According to RPBE, a (112̄0)-oriented surface of MgSnAs₂ (magnesium tin arsenide) (R3m, No. 160) (4.3 Å film) has a surface energy γ of 0.34 J/m².
According to rev-vdW-DF2, a 2D sheet of CdI2-type Br₂Fe (4 layers) has an average nearest-neighbor distance ⟨dNN⟩ of 2.602 angstrom, a separation of the outermost nuclei along the surface normal of 21.73 angstrom and a mean interlayer distance of 6.238 angstrom.
At the PBE level, a Cd_Tl center in Pt₂TlS₃ (platinum thallium sulfide) (P3̄m1, No. 164) (1 in 6) (remark: doubtful) shows an energy of substitution of 0.72 eV.
At the RPBE level, the ordered SrS₀.₂₅Se₀.₇₅(101̄0) surface (R3̄m, No. 166) (6.3 Å film) shows an ionization potential of 3.82 eV.
At the PBEsol level, a Sb_Sn center in ordered Si₀.₅Ge₀.₂₅Sn₀.₂₅ (P3m1, No. 156) (1 in 9) shows a mean density of states in a window of roughly ±0.4 eV centred on EF of 0.146 states/eV per atom.
At the PBEsol level, the (010) surface of Li2ZnGeO4 (C2/m) (4.4 Å film) shows an electron affinity (EA) of 3.82 eV.
At the PBE level, ordered In₀.₅Ga₀.₅As (P3m1, No. 156) shows an average volume per atom of 26.7 Å^3/atom.
At the PBEsol level, a (100)-oriented surface of Ni-Fe compound NiFe (Pmmn, No. 59) (3.8 Å film) shows a net magnetic moment μ of 1.79 Bohr magnetons per atom.
According to rev-vdW-DF2, a 2D sheet of orthorhombic GeS (Pnma, No. 62) (2 layers) has a theoretical bandgap of 1.41 eV. In the lab, GeS (Pnma) shows a band gap of 1.6 eV (nanostructure, 60 layers, absorption edge).
According to LAK, a Mo_Ta center (site 2 of 2) in Ta₃WN₄ (tantalum tungsten nitride) (P6̄m2, No. 187) (1 in 12) has a mean density of states in a window of roughly ±0.4 eV centred on EF of 0.303 states/eV per atom.
According to rev-vdW-DF2, a (010)-oriented surface of Ba-Sc-Ga compound BaScGa₈ (C2/m, No. 12) (9.2 Å film) (remark: doubtful: it includes the strain energy of another functional's geometry) has a surface energy γ of 0.61 J/m².
At the r2SCAN level, a (100)-oriented surface of TiNiGe₂ (titanium nickel germanide) (Pmn2₁, No. 31) (3.9 Å film) shows a work function Φ of 4.59 eV.
According to LDA, ordered TaAs₀.₅P₀.₅ (Imm2, No. 44) has a mean density of states in a window of roughly ±0.4 eV centred on EF of 0.192 states/eV per atom.
According to SevenNet-l3i5 (machine-learned potential), the Ti-W-Al compound TiWAl₄ (Amm2, No. 38) has a lowest optical-branch frequency at the BZ center (negative for an imaginary mode) of 147.9 cm⁻¹.
According to GFN1-xTB (tight binding), a Cl_S center (next to 3 W) in NbWS₄ (niobium tungsten sulfide) (P6̄m2, No. 187) (1 in 16) has a mean density of states in a window of roughly ±0.4 eV centred on EF of 0.481 states/eV per atom.
At the LDA level, a (100)-oriented surface of Zr-Au compound Zr₂Au (I4/mmm, No. 139) (8.3 Å film) shows a mean density of states in a window of roughly ±0.2 eV centred on EF of 1.071 states/eV per atom.
According to PBE+D4, the (11-20) surface of wurtzite InN (P63mc) (3.5 Å film) has an electron affinity (EA) of 4.36 eV. When InN (P63mc) is measured, the electron affinity is 5.7 eV.
At the HSE06@PBE level, a 2D sheet of alpha-Hg₂MoO₄ (2 layers) shows a theoretical min. direct gap of 3.222 eV.
At the TPSS level, the B20 OsSi(001) surface (9.6 Å film) shows a theoretical bandgap of 0.00 eV. Experiment gives bulk OsSi (cubic FeSi type, P213) a band gap of 0.34 eV (300 K).
According to SevenNet-l3i5 (machine-learned potential), the rock-salt SeSr(110) surface (Fm3̄m, No. 225) (11.0 Å film) has a surface energy γ of 0.71 J/m².
At the MACE-MPA-0 (machine-learned potential) level, a neutral P vacancy in wurtzite BP (P63mc) (36-atom cell, P-rich) shows a formation energy E_f of 3.63 eV.
At the r²SCAN+D3(BJ) level, a 2D sheet of ordered Sb₂S₁.₅Se₁.₅ (P2/m, No. 10) (3 layers) shows a conduction-band effective mass of 0.16 m₀.
At the vdW-DF-cx level, TaMoS2Se2 (P-6m2) (remark: doubtful) shows a mean density of states in a window of roughly ±0.4 eV centred on EF of 0.375 states/eV per atom.
According to r²SCAN+SOC, ordered Sr₀.₅Ca₀.₅ZrAl₄ (Cm, No. 8) has a mean density of states in a window of roughly ±0.4 eV centred on EF of 0.440 states/eV per atom.